Calculated properties

| Compound | Symmetry | System | Theory | Volume [A^3/atom] | measured |
|---|---|---|---|---|---|
| TaMoN2 | P4/mmm | - | PBE | 10.5 | - |
| V5OsSi2 | P-4m2 | - | r2SCAN | 12.7 | - |
| KInTe2 | I-4m2 | - | r2SCAN | 36.8 | KInTe2 (I4/mcm): volume 33.53 Å³/atom (diffraction) |
| Fe2NBr | Pna2_1 | - | r²SCAN+rVV10 | 16.5 | - |
| MgTi10H8 | R-3m | - | PBE | 10.7 | - |
| Pa2W2O11 | C2/m | - | r2SCAN | 19.6 | - |
| Lu3ScPt5 | P-62m | - | PBE | 19.5 | - |
| NpReB4 | Cmmm | non-spin-polarized | r2SCAN | 10.0 | - |
| Mg2SiS4 | I-42m | - | HSE06 | 23.6 | - |
| OsO4 | C2/c | - | r2SCAN | 16.1 | OsO4 (C2): volume 16.43 Å³/atom (diffraction) |
| CsRb2UF7 | P4/mbm | - | r2SCAN | 20.8 | - |
| cubic Rb2HfI6 | - | - | r²SCAN+rVV10 | 41.9 | - |
| AlO(OH) | P2_1 | - | r²SCAN+rVV10 | 8.8 | AlO(OH) (Pnma): volume 7.38 Å³/atom (diffraction) |
| CuSi2O5 | Ama2 | - | r²SCAN+D4 | 14.5 | - |
| Cs2TlSrBr5 | Cmc2_1 | - | r2SCAN | 42.4 | - |
| Mn5P2Se2 | P6_3mc | - | r²SCAN+rVV10 | 17.6 | - |
| BaCdHf2Se6 | P-31m | - | r²SCAN+rVV10 | 29.5 | - |
| ordered LiGa0.4Al0.6O2 | C2/m | - | r2SCAN | 8.3 | - |
| Co5(PO4)3 | P1 | - | r2SCAN | 13.6 | - |
| Ce2Co3Ge5 | Ibam | - | r2SCAN | 16.7 | - |
| BaCuTeF | P4/nmm | - | r²SCANh | 23.0 | - |
| Rb2KAu6 | P4/mmm | - | r2SCAN | 32.5 | - |
| CaMn4Pd3O12 | Im-3 | - | PBE | 10.0 | - |
| MnF3 | Immm | - | r²SCAN+U | 12.3 | MnF3 (C2/c): volume 12.55 Å³/atom (diffraction) |